Computed values

We ran PET-OMAD-S (machine-learned potential) on HgSrBaGe in F$\bar{4}$3m (on the lattice of BaSrHgSn) and found that its G$_{H}$ is 15.35 GPa, its Young's modulus (Voigt–Reuss–Hill average) is 37.54 GPa, its elastic stiffness c11 is 50.52 GPa, its elastic stiffness c12 is 8.58 GPa, its elastic stiffness c44 is 12.43 GPa and its Poisson's ratio ν$_{H}$ in the Hill approximation is 0.223.
We ran r²SCAN on Mg2CdZn2Se5 in I-4m2 (+2.4% uniaxial strain along [100]) and found that its hole effective mass m$_{h}$* harmonically averaged over directions is 0.466 m₀, its E(ε) − E(0) is 2.528 meV per atom and its uniaxial normal stress (compression negative) is 1.368 GPa.
We ran PBEsol+DMFT on VPt7 in Fm-3m and found that its largest paramagnetic-state d-shell local moment at long times is 1.350 Bohr magnetons, its maximum equal-time d-shell moment is 2.254 Bohr magnetons and its ratio of the quasiparticle effective mass to the band mass is 1.441.
When MoNiF$_{6}$ in R$\bar{3}$ (+2.4% uniaxial strain along [0001], other dimensions held) is calculated with evGW+BSE, the E$_{b}$ (lowest direct exciton) is 3.306 eV and the first bright exciton energy E$_{X}$ is 3.953 eV.
When ordered Mg$_{0.5}$Cd$_{0.5}$BeTe$_{2}$ in P3m1 is calculated with r2SCAN+D3(BJ), the ΔE$_{f}$ is -0.52 eV/atom.
We ran optB88-vdW on a two-dimensional structure of GeBiSbTe₄ and found that its E$_{vac}$ − E$_{VBM}$ is 5.18 eV.
When C$_{10}$H$_{6}$Br$_{2}$CuI$_{4}$N$_{2}$ in P$\bar{1}$ is calculated with TASK, the maximum spin magnetic moment on a single atom is 0.509 Bohr magnetons.
When SnZn$_{2}$C$_{2}$ in Imm2 is calculated with r2SCAN+rVV10, the ΔE$_{f}$ is 0.90 eV/atom.
When GaNaSe$_{2}$ in Ibam is calculated with SCAN, the hole effective mass m$_{h}$* harmonically averaged over directions is 0.616 m₀.
When wolframite indium orthoniobate (+1.5% uniaxial strain along [010]) is calculated with GW (G₀W₀@HSE06), the strong-absorption onset (α = 10 μm⁻¹) is 5.609 eV, the optical reflectivity at a wavelength of 589 nm is 12.81 %, the index of refraction at 589 nm is 2.115, the extinction coefficient at 589 nm is 0.000, the index of refraction at 193 nm is 3.118 and the extinction coefficient at 193 nm is 1.177.
We ran r²SCAN on AuYSrSe$_{3}$ in Cmcm and found that its ΔE$_{f}$ is -1.70 eV/atom.
We ran r2SCAN+rVV10 on C$_{9}$H$_{5}$N in P$\bar{1}$ (at 1 GPa) and found that its volume is 9.9 A^3/atom. Experimentally, C9H5N (P-1) at ambient pressure has a volume of 11.57 Å³/atom (173 K, diffraction).
When BaPb5ZrO8 in Immm is calculated with r²SCAN, the conduction-band effective mass is 0.25 m₀.
We ran r²SCAN on ZrAl$_{2}$BaO$_{6}$ in R$\bar{3}$ and found that its strong-absorption onset (α = 10 μm⁻¹) is 5.474 eV, its optical reflectivity at a wavelength of 589 nm is 8.673 %, its index of refraction at 589 nm is 1.835, its extinction coefficient at 589 nm is 0.000, its index of refraction at 193 nm is 1.947 and its extinction coefficient at 193 nm is 0.598.
When As$_{2}$OS$_{2}$ in P4/nmm is calculated with HSE06+D3(BJ) (remark: without LO-TO splitting), the top zone-centre optical mode is 558 cm^-1.
We ran SCAN on FeV$_{3}$ in Pm$\bar{3}$n (on the lattice of V3Rh) and found that its magnetization M is 0.10 μ_B/atom.
When Al$_{4}$NiPt$_{4}$Ru in Amm2 is calculated with PET-OMat-S (machine-learned potential), the ΔE$_{f}$ is -0.61 eV/atom.
When Cu$_{2}$Cr in Pnma is calculated with vdW-DF (remark: not the ground state; doubtful), the density of states within about 0.4 eV of the Fermi energy is 0.901 states/eV per atom.
We ran optB86b-vdW+SOC on NbRh2Co in P4/mmm and found that its calculated electronic band gap is 0.00 eV.
When HgCaGe in P4/nmm is calculated with GGA-PBEsol, the optical reflectivity at a wavelength of 589 nm is 66.25 %, the extinction coefficient at 589 nm is 4.670, the index of refraction at 193 nm is 1.046 and the extinction coefficient at 193 nm is 1.792.
We ran r²SCAN on LuYN$_{2}$ in P$\bar{3}$m1 (at 4 GPa) and found that its lattice constant a is 3.387 Å, its lattice constant c is 16.59 Å, its D$_{calc}$ is 8.823 g/cm³, its average nearest-neighbor distance is 2.392 Å, its minimum first-shell coordination distance d$_{min}$ of Lu is 2.376 Å and its d$_{max}$ from Lu to its first coordination shell is 2.377 Å.
When C$_{14}$H$_{8}$Se$_{2}$ in P2$_{1}$/c is calculated with PET-OMAD-S+D3(BJ) (machine-learned potential), the volume is 10.9 A^3/atom. Experiment gives C14H8Se2 (P21/c) a volume of 12.07 Å³/atom (298 K, diffraction).
When Y$_{2}$LaO$_{4}$I in P4/mmm (on the lattice of LaBi2O4I) is calculated with r²SCAN, the elastic stiffness c11 is 167.4 GPa, the elastic stiffness c12 is 55.45 GPa, the elastic stiffness c13 is 14.59 GPa, the elastic stiffness c33 is 66.02 GPa and the elastic stiffness c44 is -5.07 GPa.
We ran r²SCAN on V$_{2}$MnBaK$_{2}$O$_{8}$ in P$\bar{3}$m1 (+2% biaxial strain in the (11-20) plane, other dimensions held) (remark: doubtful: the result may have an error that comes from the set-up or the analysis) and found that its conduction-band effective mass is 1.95 m₀.
When WNb$_{11}$ in Immm (+1.5% uniaxial strain along [010]) is calculated with PET-MAD-S 1.6 (machine-learned potential), the volume is 18.1 A^3/atom.
When Mg2Zn3S2Te3 in R3m is calculated with MACE-MPA-0 (machine-learned potential), the ΔE$_{f}$ is -0.74 eV/atom.
When ordered CdHf$_{0.5}$Ti$_{0.5}$O$_{3}$ in R3 (-3% uniaxial strain along [0001]) is calculated with N12 (remark: doubtful), the hole effective mass m$_{h}$* harmonically averaged over directions is 1.619 m₀.
We ran MACE-MPA-0 (machine-learned potential) on Au$_{6}$PdHf in C2 and found that its B$_{0}$ is 146 GPa.
We ran HSE on Co$_{4}$LaCaAs$_{4}$ in P4/mmm and found that its calculated electronic band gap is 0.00 eV.
We ran HSEsol on ordered TiNi$_{2}$Al$_{0.5}$Ga$_{0.5}$ in P4/mmm (remark: doubtful: it relaxed to a cell whose proportions differ from the given one's by over 8%) and found that its density of states within about 0.2 eV of the Fermi energy is 0.561 states/eV per atom.
We ran r²SCAN on copper manganese tin sulfide (Cu$_{2}$MnSnS$_{4}$) in Fmm2 and found that its volume is 20.3 A^3/atom.
We ran Hartree-Fock on CdBa$_{2}$Se$_{2}$F$_{2}$ in P$\bar{4}$m2 (+1.2% shear strain between [100] and [001]) and found that its strong-absorption onset (α = 10 μm⁻¹) is 9.714 eV, its optical reflectivity at a wavelength of 589 nm is 6.855 %, its index of refraction at 589 nm is 1.709, its extinction coefficient at 589 nm is 0.000, its index of refraction at 193 nm is 1.847 and its extinction coefficient at 193 nm is 0.000.